First-principles data

crystal, symmetry, theory, volume [Å³/atom], experiment
ScKS2, R-3m, MS-PBEl, 23.9, "volume 22.76 Å³/atom (292 K, diffraction)"
CaAgSb, F-43m, WC, 25.3, CaAgSb (Pnma): volume 24.75 Å³/atom (diffraction)